Simulation summary

r2SCAN meta-GGA gives BaMg2(PO4)2 (P-3) a computed Eg of 5.49 eV.

HSE06 hybrid DFT gives Cs2SiO2(OH)2 (P-1) a computed Eg of 5.58 eV.

r²SCANh gives CaV2O5 (Pmmn) a computed Eg of 2.52 eV.

HSE06 hybrid DFT predicts that Ca5Al2Sb6 (Pbam) has a computed Eg of 0.63 eV. Experimentally, it has an optical gap of 0.65 eV (Ca5Ga2As6 type, optical absorption).

HSE06 hybrid DFT gives NaMgAs (F-43m) a computed Eg of 1.69 eV.

r²SCAN+rVV10 predicts that Hg3Ga2S6 (R3) has a computed Eg of 1.14 eV.

r2SCAN meta-GGA gives ZnAl4As4Se (Pmn21) a computed Eg of 1.95 eV.

HSE06 hybrid DFT predicts that YAs3Te6 (P21/m) has a computed Eg of 0.48 eV.

HSE06 hybrid DFT predicts that Sr5Bi2O2 (P4/mmm) has a computed Eg of 1.19 eV.

r²SCAN+rVV10 gives trigonal GST124 a computed Eg of 0.33 eV.

HSE06 hybrid DFT predicts that TiSn2O4 (P42/mbc) has a computed Eg of 1.91 eV. Measurements on TiSn2O4 (P42/mbc) find a band gap of 1.5 eV (powder, surface photovoltage spectroscopy).

an optimally tuned hybrid with spin-orbit coupling gives MgCdSe2 (P-4m2) a computed Eg of 3.12 eV.

HSE06 with spin-orbit coupling gives CaAgAs (P-62m) a computed Eg of 0.06 eV.

HSE06 hybrid DFT gives Mg3NiO4 (Pm-3m) a computed Eg of 5.09 eV.

HSE06 hybrid DFT predicts that CdBe4Te5 (I-4m2) has a computed Eg of 2.48 eV.

r²SCAN+U+rVV10 predicts that Sr2Cu2O5 (Pna21) has a computed Eg of 1.48 eV.

r2SCAN meta-GGA gives Fe8Co2Si (C2/m) a computed Eg of 0.00 eV.

HSE06 hybrid DFT predicts that CaTiN2 (I41/amd) has a computed Eg of 0.39 eV.

r2SCAN meta-GGA gives LiCaMgSiN3 (C2/m) a computed Eg of 3.46 eV. In experiments on LiCaMgSiN3 (C2/m), the band gap is 4.6 eV (powder, doped, UV/vis reflectance edge).

r2SCAN meta-GGA predicts that Hf2AlB6 (P6/mmm) has a computed Eg of 0.00 eV.

HSE06 hybrid DFT gives Li3SbO4 (P2/c) a computed Eg of 5.15 eV.

HSE06 hybrid DFT gives Mg3Zr2O7 (Cmcm) a computed Eg of 4.63 eV.

HSE06 with spin-orbit coupling predicts that CdSn2As2 (R-3m) has a computed Eg of 0.00 eV.

HSE06 hybrid DFT predicts that corundum-type thallic oxide has a computed Eg of 0.00 eV. When Tl2O3 (Ia-3) is measured, the band gap is 1.4 eV (degenerate n-type).

HSE06 hybrid DFT gives Sc2In4O9 (P-3c1) a computed Eg of 4.01 eV.

HSE06 hybrid DFT predicts that PtCrO4 (Cmmm) has a computed Eg of 0.67 eV.

r²SCAN+rVV10 predicts that rhombohedral indium(III) oxide has a computed Eg of 1.81 eV. In the lab, it shows an optical gap of 3.7 eV (corundum (α)).

r2SCAN meta-GGA predicts that Sr2Pd3 (Cmce) has a computed Eg of 0.00 eV.

HSE06 hybrid DFT gives Zn3Ta2O8 (C2/c) a computed Eg of 5.46 eV. Experiment gives Zn3Ta2O8 (C2/c) a band gap of 4.5 eV (powder, UV-Vis diffuse reflectance).

r²SCAN+rVV10 gives BaIr2In3 (Cmcm) a computed Eg of 0.00 eV.

r2SCAN meta-GGA predicts that BaCaTe4 (I422) has a computed Eg of 0.59 eV.

HSE06 hybrid DFT predicts that SrCaO2 (P4/mmm) has a computed Eg of 4.94 eV.